DFT results

According to SevenNet-l3i5 (machine-learned potential), Na$_{2}$AuAgZn$_{2}$ (P$\bar{6}$m2) (remark: doubtful: it relaxed to a cell whose proportions differ from the given one's by over 8%) has a lowest optical phonon at the zone centre (negative if imaginary) of 47.26 cm⁻¹.
At the PBEsol level, LiZnPS4 (I-4) (-4.5% biaxial strain in the (001) plane) shows a calculated band gap of 2.61 eV. In experiments on unstrained LiZnPS4 (I-4), the optical gap is 3.38 eV (at an unstated temperature).
According to LDA, an ultrathin sheet of HfTaSe$_{4}$ (+2% in-plane biaxial strain) has a density of states within about 0.2 eV of the Fermi level of 0.406 states/eV per atom.
At the PBE+D3(BJ) level, LaYTe6 (Amm2) (+2.4% biaxial strain in the (001) plane) shows a volume of 30.8 Å³ per atom.